PBEsol run on cubic Na3SbSe4 in I-43m, +0.5% biaxial strain in the (001) plane finished: lowest optical phonon at the zone centre (negative if imaginary) = 58.39 cm⁻¹
GFN1-xTB (tight binding) run on rock-salt AgBr, at 6 GPa finished: volume = 23.0 Å³ per atom [measured: AgBr (Fm-3m) at ambient pressure: volume 24.07 Å³/atom (diffraction)]